Within r2SCAN, 1T-iridium ditelluride (remark: without dispersion, so weakly bound layers or chains may lie too far apart) is found to have a lattice constant a of 3.958 Å and a lattice constant c of 5.548 Å. As measured, it has a = 3.932, c = 5.397 Å (trigonal 1T (CdI2-type), single crystal, 300 K, powder XRD). polar orthorhombic ZrO2 (space group Pca2_1) with 6.25% of the cations replaced by La and 3.12% by W (stress-free, one quasi-random Zr29La2WO64 cell) was studied in r2SCAN (remark: not checked against measurements), where its lattice constant a equals 5.343 Å, its lattice constant b equals 5.116 Å and its lattice constant c equals 5.138 Å. Within HSE06, wurtzite Zn0.67Mg0.33O with Ti on 2.08% of the cation sites and compensating vacancies on 2.08% of the cation sites (stress-free, one quasi-random Zn30Mg16TiO48 cell) (remark: not checked against measurements) is found to have a lattice constant a of 3.265 Å and a lattice constant c of 5.174 Å. Within LDA, layered hexagonal Al0.67Sc0.33N alloyed with Ca and Si (4.17% and 4.17% of the cation sublattice, respectively), flat layers imposed (stress-free, one quasi-random Al28Sc16Si2Ca2N48 cell) (remark: not checked against measurements) is found to have a lattice constant a of 3.439 Å and a lattice constant c of 4.229 Å. halite-type GaN with lutetium replacing 25% of the host cations (stress-free, one quasi-random Ga36Lu12N48 cell) was studied in PBEsol (remark: not checked against measurements), where its lattice constant a equals 4.376 Å. anatase TiO2 with 2 Y for Ti and 1 W for Ti in 8 formula units (lowest arrangement found, stress-free, space group P1, the ideal anatase cell's axes a ≤ b) was studied in r²SCAN+rVV10 (remark: not checked against measurements; the anatase cell is partly reconstructed), where its lattice constant a equals 3.723 Å, its lattice constant b equals 3.845 Å, its lattice constant c equals 10.589 Å, its volume per formula unit equals 37.21 Å³ and its largest deviation of a cell angle from 90° equals 10.4 degrees. a perovskite-type SrTiO3/LaAlO3 superlattice with (110) interfaces (2 and 2 cation planes in turn, stress-free, space group P2/m, pseudocubic axes a ≤ b) was studied in LDA (remark: not checked against measurements), where its lattice constant a equals 3.788 Å, its lattice constant b equals 3.816 Å, its lattice constant c equals 3.803 Å, its volume per formula unit equals 54.98 Å³, its mean bond angle at the anions that join octahedra equals 169.9 degrees and its largest deviation of a cell angle from 90° equals 0.1 degrees. Within r2SCAN, w-AlN:B with B at 8.33% of cation sites ((0001) film at -2% biaxial strain, one quasi-random Al44B4N48 cell) (remark: not checked against measurements) is found to have a lattice constant a of 3.003 Å and a lattice constant c of 4.966 Å.